Compound, Symmetry, Method, Mean atomic volume [Å^3/atom], lab value
CuSe2, No. 205, DFT-PBEsol, 18.3, CuSe2 (Pnnm): volume = 20.40 Å³/atom (diffraction)
zinc-blende Si0.5Ge0.5, -, DFT-r2SCAN, 21.5, -
PdSeS, No. 29, PET-OMAD-S (machine-learned potential), 19.8, -
Sb3AlGa2P2As4, Cm, DFT-PBE, 25.0, -